How well do first-principles methods describe C22H22O4 (P-1)?

Volume. Calculations give 8.73 Å³/atom with r2SCAN+rVV10. Experiment gives 9.62 Å³/atom (296 K, diffraction).